{"formula": "Mg₂OS", "sg": "P4/mmm, tetragonal", "case": "-1% (001) biaxial strain", "xc": "BLYP", "energy relative to the unstrained cell [meV/atom]": 1.695, "mean in-plane stress, positive in tension [GPa]": -2.159}
{"formula": "MoCrS4", "sg": "P-6m2", "xc": "SevenNet-0+D3(BJ) (machine-learned potential)", "lowest optical phonon at the zone centre (negative if imaginary) [cm⁻¹]": 34.86}
{"formula": "CoCuPt", "sg": "P3m1, trigonal", "xc": "EAM (force field)", "remark": "without LO-TO splitting", "highest zone-center phonon [cm⁻¹]": 262}
{"formula": "GeSi7", "sg": "P-43m", "case": "-2.25% biaxial strain in the (001) plane, other dimensions held", "xc": "HSE06@PBE", "calculated smallest direct gap [eV]": 0.783}
{"formula": "C₂GeSi₃", "sg": "P3m1, trigonal", "xc": "GGA-PBE", "lattice constant a [Å]": 3.249, "lattice constant c [Å]": 8.685, "density [g/cm³]": 3.783, "mean distance to the nearest neighbour [Å]": 1.980}
{"formula": "rubidium trifluorozincate (RbZnF₃)", "sg": "Pm3̄m, cubic", "case": "with the lattice vectors of RbCdF₃", "xc": "LDA+U", "remark": "without LO-TO splitting", "highest zone-center phonon [cm⁻¹]": 234}
{"formula": "CuPt-ordered AsIn₂P", "xc": "MACE-MPA-0+D3(BJ) (machine-learned potential)", "shear modulus (Hill average) [GPa]": 23.71, "Young's modulus (Hill average) [GPa]": 63.41, "elastic constant C11 [GPa]": 105.3, "elastic constant C12 [GPa]": 48.94, "elastic constant C13 [GPa]": 41.01, "elastic constant C33 [GPa]": 111.5}
{"formula": "Co₂LaN₄Ta", "sg": "I4̄m2, tetragonal", "case": "external pressure of 6 GPa", "xc": "WC", "density of states within about 0.2 eV of the Fermi level [states/eV per atom]": 1.029, "spin polarisation near the Fermi level [%]": -61.74, "largest spin moment on one atom [μB]": 2.104}
{"formula": "cubic stannous telluride", "xc": "PET-OMat-S (machine-learned potential)", "volume [Å³ per atom]": 32.8, "lab value": "volume = 31.55 Å³/atom (diffraction)"}
{"formula": "In3GaAs4", "sg": "Pmm2", "case": "+2% biaxial strain in the (001) plane", "xc": "GGA-PBEsol", "volume [Å³ per atom]": 27.2}
{"formula": "Mo4GaSe8", "sg": "F-43m", "case": "-2.4% biaxial strain in the (110) plane", "xc": "GGA-PBEsol", "largest spin moment on one atom [μB]": 0.136, "energy relative to the unstrained cell [meV/atom]": 8.661, "mean in-plane stress, positive in tension [GPa]": -3.859}
{"formula": "Ge₃Si₂Sn", "sg": "I4̄m2, tetragonal", "xc": "r2SCAN meta-GGA", "hole mass (harmonic mean over directions) [m_e]": 0.107}